Simulation summary

## rhombohedral SrUO4 (strontium uranate) in No. 166
DFT-HSE06 results
calculated least direct gap: 3.90 eV

## hexagonal La2Ru3U in No. 194
DFT-r2SCAN results
density: 10.80 g/cm³
cohesive energy: 5.83 eV/atom
states at Fermi level: 0.356 per eV per atom

## LuMgNiAl3 in Cmcm
DFT-r2SCAN results
density: 5.37 g/cm³
energy above competing phases: 22 meV/atom
cohesive energy: 4.07 eV/atom
states at Fermi level: 0.33 per eV per atom

## YbCd2 in P63/mmc
phonons alone in r²SCAN, at 300 K results
mean free path of electrons at 300 K in r2SCAN: 10.1 nm

## monoclinic NdTaO4 (neodymium tantalate) in No. 14
DFT-r2SCAN results
formation energy: -3.5 eV/atom

## BaMgTa2O6 in Fm-3m, wavelength: 633, thickness: 200
PBEsol, for the best-conducting or the mean polarisation results
energy of the lowest plasmon for the best-conducting or the mean polarisation: 2.37 eV

## monoclinic B2BeO6Th in No. 4
DFT-r2SCAN results
remark: without LO-TO splitting
highest zone-center phonon frequency: 1172 cm-1

## orthorhombic AuCs2F in No. 47
r²SCAN+rVV10 results
formation energy: -1.6 eV/atom

## orthorhombic CaP2Si in No. 43
r²SCAN+rVV10 results
net magnetic moment: 0.0 μB/atom

## wurtzite lithium fluoride in No. 186
r²SCAN+rVV10 results
remark: without LO-TO splitting
highest zone-center phonon frequency: 550 cm-1
expt.: LiF (Fm-3m): highest zone-centre phonon 305.2 cm⁻¹

## Mg2GeO4 in Fd-3m
DFT-HSE06 results
calculated band gap: 5.2 eV
expt.: Mg2GeO4 (spinel, Fd-3m): optical gap 5.1 eV (film, spectroscopic ellipsometry)

## β-lithium orthovanadate
DFT-r2SCAN results
electronic permittivity: 3.06
lowest optical vibration: 145 cm⁻¹
highest vibration at Γ, with the longitudinal shift: 941 cm⁻¹
polar coupling factor 1/ε∞ − 1/ε0: 0.173

## CaNH in R3m
DFT-PBEsol results
volume: 11 Å³/atom

## monoclinic BaF4OTi in No. 5
DFT-r2SCAN results
formation energy: -3.8 eV/atom

## tetragonal B2BeS4 in No. 121
DFT-r2SCAN results
calculated band gap: 2.0 eV

## ThOs(CN)6 in P312
r²SCAN, of the electrons alone, at long wavelengths results
birefringence: 0.124
refractive index: 1.847

## trigonal AgIMnO6 in No. 149, transition: Curie
r²SCAN+U fit to orders results
Curie-Weiss temperature by the fit to orders: 40 K
magnon bandwidth by the fit to orders: 10 meV
spin-wave stiffness by the fit to orders: 27 meV Å²

## orthorhombic CuLiS3Zr in No. 36
DFT-HSE06 results
calculated band gap: 1.4 eV

## OsSbP in P21/c
DFT-r2SCAN results
formation energy: -0.3 eV/atom

## monoclinic HfKLuSe4 in No. 10
DFT-r2SCAN results
net magnetic moment: 0.0 μB/atom

## tetragonal AcOI (actinium oxyiodide) in No. 129
r²SCAN+rVV10 results
lowest optical vibration: 68 cm⁻¹
highest vibration at Γ, with the longitudinal shift: 498 cm⁻¹
total width of the hyperbolic ranges: 205 cm⁻¹
lowest polar vibration: 74 cm⁻¹

## demicheleite-(Br) (BiSBr) in Pnma
r²SCAN+rVV10 results
static dielectric constant: 35

## ErPO4 in Cmcm
PBEsol, fully quasi-harmonic results
mean linear thermal expansion at 300 K in the full quasi-harmonic approximation by PBEsol: 7.9 10⁻⁶/K
expt.: ErPO4 (zircon, I41/amd): linear thermal expansion coefficient 6 10⁻⁶/K (293 to 1273 K, dilatometer)

## SrZn2As2 in P-3m1
DFT-r2SCAN results
volume: 22 Å³/atom

## cubic MgPtY2 in No. 225
DFT-r2SCAN results
net magnetic moment: 0.0 μB/atom

## orthorhombic NaLuF4 (sodium lutetium fluoride) in No. 36
r²SCAN+rVV10 results
formation energy: -3.8 eV/atom

## cubic BiCl6Cs2K in No. 225
DFT-HSE06 results
calculated band gap: 5.0 eV
expt.: optical gap 3.35 eV (powder, diffuse reflectance)

## orthorhombic KNaTe in No. 62
DFT-HSE06 results
calculated least direct gap: 2.89 eV

## hexagonal HgN5Si2Ti2 in No. 187
r²SCAN+rVV10 results
remark: the magnetic order is undecided
largest atomic moment: 0.10 μB
magnetisation: 0.03 T
size of the spin polarisation at Fermi level: 7 %
lead of parallel spins over the best other order: 1.5 meV per magnetic atom

## brannerite-type cadmium metavanadate in No. 12
DFT-r2SCAN results
remark: without LO-TO splitting
highest zone-center phonon frequency: 918 cm-1

## Li2GeWO6 in R3
DFT-PBEsol results
net magnetic moment: 0.0 μB/atom

## trigonal Ag2PtCl6 (silver hexachloroplatinate) in No. 162
r²SCAN+rVV10 results
net magnetic moment: 0.0 μB/atom